Within HSE06, a (10-10) slab of Li3LaAs2 (P-3m1) (11.2 Å thick layer) is found to have a calculated E_g (direct) of 0.983 eV.

Within HISS, a (010) slab of AgIn2SbTe2 (Cmc21) (11.8 Å thick layer) is found to have a calculated E_g (direct) of 1.487 eV.

Within r²SCAN, a (001) slab of Sr3Si2As4 (C2/c) (6.2 Å thick layer) is found to have a calculated E_g (direct) of 1.442 eV.

Within HSE06, a (100) slab of Cs2ZrCl4Br2 (C2/m) (12.8 Å thick layer) is found to have a calculated E_g (direct) of 4.572 eV.

The (110) surface of Tl4InBr5 (I4/m) (7.3 Å film) was studied in HISS+SOC, where its calculated E_g (direct) equals 2.929 eV.

A two-dimensional crystal of ScTaO4 (P2/m) (number of layers: 2) was studied in HISS+SOC, where its calculated E_g (direct) equals 5.895 eV.

A (110) slab of PbHfO3 (C2/m) (11.2 Å thick layer) was studied in r2SCAN+rVV10, where its calculated E_g (direct) equals 3.209 eV. As measured, bulk PbHfO3 (perovskite, Pbam) has a band gap of 3.4 eV (optical measurement).

Within PBEsol, the (110) surface of Rb5Cl4I (I4/mmm) (10.1 Å film) is found to have a calculated E_g (direct) of 4.117 eV.